- Co2Cd2N (Cmmm): DFT (PBEsol) (remark: not the ground state) density of states within about 0.4 eV of the Fermi level 0.969 states/eV per atom, largest spin moment on one atom 0.002 μB
- NbTiAlC (P6_3mc): DFT (PBE) density of states within about 0.4 eV of the Fermi level 0.352 states/eV per atom
- MnBi (Cmcm): DFT (PBEsol) density of states within about 0.4 eV of the Fermi level 0.580 states/eV per atom, spin polarisation near the Fermi level -12.85 %, largest spin moment on one atom 3.388 μB; vs experiment: MnBi (P63/mmc): ordered moment = 3.9 μB (for Mn, at 5 K, by neutron diffraction, on a single crystal)
- PtFeNi2 (Pmmm), in the MnFeNi2 lattice: DFT (PBEsol) density of states within about 0.4 eV of the Fermi level 1.407 states/eV per atom, largest spin moment on one atom 2.352 μB
- Fe3S4 (Fd-3m): DFT (PBE) density of states within about 0.4 eV of the Fermi level 0.975 states/eV per atom, spin polarisation near the Fermi level -28.84 %, largest spin moment on one atom 1.912 μB; vs experiment: ordered moment = 3.25 μB (for Fe, 10 K, neutron powder diffraction)
- TiVO4 (Pmmm), biaxially strained by -0.5% in the (001) plane: DFT (r2SCAN) density of states within about 0.4 eV of the Fermi level 0.308 states/eV per atom, spin polarisation near the Fermi level 99.59 %, largest spin moment on one atom 1.105 μB
- TaW7N8 (Fmm2): DFT (LDA) density of states within about 0.4 eV of the Fermi level 0.456 states/eV per atom
- CrNbN2 (Imma): DFT (PBEsol) density of states within about 0.4 eV of the Fermi level 0.503 states/eV per atom, spin polarisation near the Fermi level 12.90 %, shear modulus (Hill average) 136.4 GPa, Young's modulus (Hill average) 355.1 GPa, largest spin moment on one atom 2.041 μB, energy relative to the P4/mmm order 10.39 meV/atom